First-principles data

GGA-PBEsol gives Al$_2$CuRu (Amm2, no. 38) (ε$_{biax}$ = -3% in the (001) plane) a DOS near E$_F$ (about ±0.4 eV) of 0.334 states/eV per atom, a total energy per atom referenced to zero strain of 16.43 meV/atom and a ⟨σ$_∥$⟩ (tension positive) of -6.561 GPa. GGA-PBEsol predicts that ZnCoSiO$_4$ (Imma, no. 74) (ε$_{biax}$ = -1% in the (100) plane) has a magnetic moment per atom of 0.00 Bohr magnetons per atom. GGA-PBE gives Ti$_3$NbSi$_2$Ge$_2$ (Pmmm, no. 47) (uniaxial strain ε = -0.75% along [001]) a DOS near E$_F$ (about ±0.2 eV) of 0.620 states/eV per atom, a total energy per atom referenced to zero strain of 0.295 meV/atom and a tension-positive uniaxial stress of -0.980 GPa. GGA-PBEsol gives hexagonal Ni2In (P63/mmc) an average volume per atom of 13.5 Å³ per atom. In experiments on it, the volume is 12.97 Å³/atom (diffraction). PET-OMAD-S (machine-learned potential) gives ordered Sc$_{0.25}$In$_{0.25}$Al$_{0.5}$N (I-4, no. 82) (uniaxial strain ε = -1.2% along [001]) a total energy per atom referenced to zero strain of 0.546 meV/atom and a tension-positive uniaxial stress of -1.148 GPa. GGA-PBEsol gives HfTiIr2Si4 (Pm) an average volume per atom of 14.5 Å³ per atom. MACE-MPA-0 (machine-learned potential) gives YTaS4 (P-4m2) a wavenumber of the lowest-lying optical phonon at the Brillouin zone centre (negative if imaginary) of -26.01 1/cm. BLYP gives Zr$_2$LaCsO$_6$ (Amm2, no. 38) a hole conductivity effective mass (directional harmonic mean) of 1.465 m₀.